Calculated properties

- TiTaCo8Cu2 in R3m, no. 160: GGA-PBEsol cell volume per atom 11.5 Å³/atom
- Li2PtC2 in P-3m1, -0.5% uniaxial strain along [11-20]: SevenNet-0 (machine-learned potential) cell volume per atom 14.3 Å³/atom
- Cd4SeTe3 in R3m, no. 160, at 4 GPa: Stillinger-Weber (force field) cell volume per atom 29.9 Å³/atom
- Mn2SeSO8 in Amm2, no. 38, +1% biaxial strain in the (001) plane: r²SCAN cell volume per atom 12.7 Å³/atom
- Al2NP in P-6m2, no. 187: rev-vdW-DF2 cell volume per atom 20.3 Å³/atom
- Mg3SeTe2 in P-3m1, no. 164: GGA-PBEsol cell volume per atom 23.9 Å³/atom
- WTiMo2Te8 in Pm, no. 6: PBE+D3(BJ) cell volume per atom 24.2 Å³/atom
- RbCr3TaO9 in Pmn21, no. 31: PBE+U cell volume per atom 12.9 Å³/atom
- C14 Laves phase TiCr2: PET-OMat-S (machine-learned potential) cell volume per atom 13.4 Å³/atom; vs measured: volume = 14.05 Å³/atom (diffraction)
- Ga2Te3 in Cc: vdW-DF-cx cell volume per atom 31.9 Å³/atom
- Ga3P2As in P-4m2, no. 115, +1.5% uniaxial strain along [100]: GGA-PBEsol cell volume per atom 21.1 Å³/atom
- ZrIn8 in I4/mmm, no. 139: GGA-PBE cell volume per atom 25.5 Å³/atom